DFT results

1. Th₂Tl (I4/mcm): r2SCAN meta-GGA net magnetic moment 0.00 μB per atom
2. 8H-zinc sulphide: r2SCAN meta-GGA net magnetic moment 0.00 μB per atom
3. Sc₃GeN₂ (P6₃/mmc): r2SCAN meta-GGA net magnetic moment 0.00 μB per atom
4. Lu(SeO₃)F (P-1): r2SCAN+rVV10 net magnetic moment 0.00 μB per atom
5. HfSb (P2₁3): r2SCAN meta-GGA net magnetic moment 0.00 μB per atom
6. La₃Sb₅O₁₂ (I-43m): r2SCAN meta-GGA net magnetic moment 0.00 μB per atom
7. hexagonal pentatitanium trisilicide: r2SCAN meta-GGA net magnetic moment 0.00 μB per atom
8. Heusler Fe₂VSi: r2SCAN meta-GGA net magnetic moment 0.00 μB per atom
9. Ti₆Ge₅ (Ibam): r2SCAN meta-GGA net magnetic moment 0.00 μB per atom
10. ZrB (R-3m): r2SCAN meta-GGA net magnetic moment 0.00 μB per atom
11. AlGeSe (R-3m): r2SCAN+rVV10 net magnetic moment 0.00 μB per atom
12. D03 Fe₃Ge: r2SCAN meta-GGA net magnetic moment 1.79 μB per atom [measured: saturation moment per atom = 1.323 μB (saturation magnetisation)]
13. Ni₂PdSi (Cmcm): r2SCAN meta-GGA net magnetic moment 0.00 μB per atom
14. pyrite-type SiN₂: r2SCAN meta-GGA net magnetic moment 0.00 μB per atom
15. Ruddlesden–Popper Ba₃Zr₂O₇: r2SCAN meta-GGA net magnetic moment 0.00 μB per atom
16. La₂(CN₂)₃ (C2/m): r2SCAN meta-GGA net magnetic moment 0.00 μB per atom
17. Y₂MgNi₁₆ (R3m): r2SCAN meta-GGA net magnetic moment 0.37 μB per atom
18. SrNi2As2 (I4/mmm): r2SCAN+rVV10 net magnetic moment 0.00 μB per atom
19. B20 nickel monosilicide (P2₁3): r2SCAN meta-GGA net magnetic moment 0.00 μB per atom
20. Sc3PbN (Pm-3m): r2SCAN meta-GGA net magnetic moment 0.00 μB per atom
21. TaAl₂ (Pnma): r2SCAN meta-GGA net magnetic moment 0.00 μB per atom
22. Ca₂Hg (Pnma): r2SCAN meta-GGA net magnetic moment 0.00 μB per atom
23. SrWN₃ (P1): r2SCAN meta-GGA net magnetic moment 0.00 μB per atom
24. Ti₂GaGe₃ (Amm2): r2SCAN meta-GGA net magnetic moment 0.00 μB per atom
25. Ti8GeSi7 (P-1): r2SCAN meta-GGA net magnetic moment 0.00 μB per atom
26. Cu₂TeCl (P4mm): r2SCAN+rVV10 net magnetic moment 0.00 μB per atom
27. Ba₂SrO₃ (P-3m1): r2SCAN meta-GGA net magnetic moment 0.00 μB per atom
28. Tm₂Co₂Al (Immm): r2SCAN meta-GGA (remark: 4f moments left out) net magnetic moment 0.00 μB per atom
29. SrCaAl4 (F-43m): r2SCAN meta-GGA net magnetic moment 0.00 μB per atom
30. BaB2S4 (Cc): r2SCAN+rVV10 net magnetic moment 0.00 μB per atom
31. La₂GeAs (Cmcm): r2SCAN meta-GGA net magnetic moment 0.00 μB per atom
32. Zr2Fe (I4/mcm): r2SCAN meta-GGA net magnetic moment 0.52 μB per atom